DFT results

Zn2SnGeO6 [R3], -2% biaxial strain in the (0001) plane | PET-OMAD-S (machine-learned potential) | V/N 10.4 A^3/atom
CdAu2GeSe4 [I-42m, no. 121] | SevenNet-l3i5+D3(BJ) (machine-learned potential) | V/N 26.4 A^3/atom
Ga5InN6 [Cm, no. 8] | GFN1-xTB (tight binding) | V/N 13.6 A^3/atom
Sn2GeS3 [P-3m1] | DFT (r2SCAN) | V/N 22.7 A^3/atom
germanium dioxide [P4_12_12, no. 92], P = 6 GPa | DFT (PBEsol) | V/N 11.0 A^3/atom [measured: GeO2 (P42/mnm) at ambient pressure: volume = 9.26 Å³/atom (diffraction)]
Ni2IrCoSi4 [Pm, no. 6] | MACE-MPA-0 (machine-learned potential) | V/N 12.7 A^3/atom
ScInO3 [R3c, no. 161], P = 5 GPa | DFT (PBEsol) | V/N 11.9 A^3/atom
ordered PtSi0.75Ge0.25 [Pm, no. 6] | DFT (r2SCAN) | V/N 15.4 A^3/atom
ZnSn2O3 [P4/nmm, no. 129], P = 2 GPa | r2SCAN+D3(BJ) | V/N 16.1 A^3/atom
Co3PdGeSi3 [R3, no. 146] | DFT (PBE) | V/N 12.1 A^3/atom
Mo2WTaP4 [Amm2, no. 38] | DFT (PBEsol) | V/N 14.5 A^3/atom
Ni2RuGe6 [P-3m1, no. 164] | DFT (PBE) | V/N 16.4 A^3/atom
ordered Ga0.5Al0.5As [Cc, no. 9] | GFN1-xTB (tight binding) | V/N 22.8 A^3/atom
MgZnSiO4 [C2/m], -1% uniaxial strain along [010] | CHGNet 0.3.0 (machine-learned potential) | V/N 10.9 A^3/atom
titanium [Fm-3m, no. 225], -3% (110) biaxial strain | DFT (PBE) | V/N 16.8 A^3/atom [measured: unstrained Ti (P63/mmc): volume = 17.66 Å³/atom (diffraction)]
shandite Sn2Ni3S2, +3% (11-20) biaxial strain | DFT (PBEsol) | V/N 16.3 A^3/atom [measured: unstrained Sn2Ni3S2 (R-3m): volume = 16.25 Å³/atom (diffraction)]